With r²SCAN, we obtain for LuSi2NbO8 (I-4) (on the lattice of ScSi2NbO8) a calculated band gap of 3.20 eV. Calculations on orthorhombic Sc2AgZn (Cmcm) with r²SCAN yield a calculated band gap of 0.00 eV. Calculations on rhombohedral YCd2BiO6 (R3) with GW (G₀W₀@HSE06) yield a calculated band gap of 3.21 eV. Calculations on Cd2Br3Cl3 (C2) (at 1 GPa) with HSE06 yield a calculated band gap of 3.69 eV. Calculations on cubic Ag8BC3 (Pm-3m) with HSE06 yield a calculated band gap of 0.00 eV. With r²SCAN, we obtain for trigonal GaAlNP (P3m1) (under an applied pressure of 3 GPa) a calculated band gap of 0.00 eV. With HSE06, we obtain for tetragonal GaAl3P2Sb2 (P-4m2) (+1% [001] uniaxial strain) a calculated band gap of 1.44 eV. With HSE06, we obtain for Cd3In2GaP3Se3 (Cm) (+1.6% biaxial strain in the (010) plane) a calculated band gap of 1.21 eV. With SCAN+rVV10, we obtain for tetragonal Pd3Au (I4/mmm) (-2.25% biaxial (100) strain at constant perpendicular cell length) a calculated band gap of 0.00 eV. Calculations on rhombohedral CdMg4S2Se3 (R3m) with HSE06 yield a calculated band gap of 3.15 eV. With HSEsol, we obtain for orthorhombic Ta5Pt (Cmmm) a calculated band gap of 0.00 eV. Calculations on orthorhombic Ca2MgPAs (Cmc21) with OFR2 yield a calculated band gap of 1.51 eV. With DD-RSH-CAM, we obtain for cubic Na2SrOsO6 (Fm-3m) a calculated band gap of 2.59 eV. With HSE06, we obtain for tetragonal Cd2SnSiP4 (I-42m) a calculated band gap of 0.98 eV. With vdW-DF-cx, we obtain for tetragonal BaCaZn (P4/nmm) a calculated band gap of 0.00 eV. With HSE06, we obtain for delafossite ScCuO2 (R-3m) (-3.6% [0001] uniaxial strain) a calculated band gap of 3.58 eV. When unstrained ScCuO2 (3-layer polytype, R-3m) is measured, the optical gap is 3.88 eV (powder, UV-vis absorption spectra). Calculations on cubic BaSrZrPdO6 (F-43m) with LC-ωPBE yield a calculated band gap of 8.60 eV. With HSE06+D3(BJ), we obtain for monoclinic Hf2TiS5Se (Cm) a calculated band gap of 0.96 eV. With HSE06, we obtain for cubic Au3NbTe4 (P-43m) (under biaxial strain of -1% in the (110) plane) a calculated band gap of 1.48 eV. Calculations on trigonal Rb2PdF6 (P-3m1) (under an applied pressure of 5 GPa) with HSE06 yield a calculated band gap of 4.33 eV. Calculations on Lu2CrO6 (I-42m) (on the lattice of Lu2MoO6) with B1WC yield a calculated band gap of 3.60 eV. With r²SCAN, we obtain for YLuCo2C2 (Fmmm) a calculated band gap of 0.00 eV. With MN15-L, we obtain for monoclinic Na2SrBr4 (C2/m) a calculated band gap of 4.58 eV. Calculations on rhombohedral BaLaTe2 (R-3m) (under biaxial strain of -1% in the (0001) plane) with HSE06 yield a calculated band gap of 0.00 eV.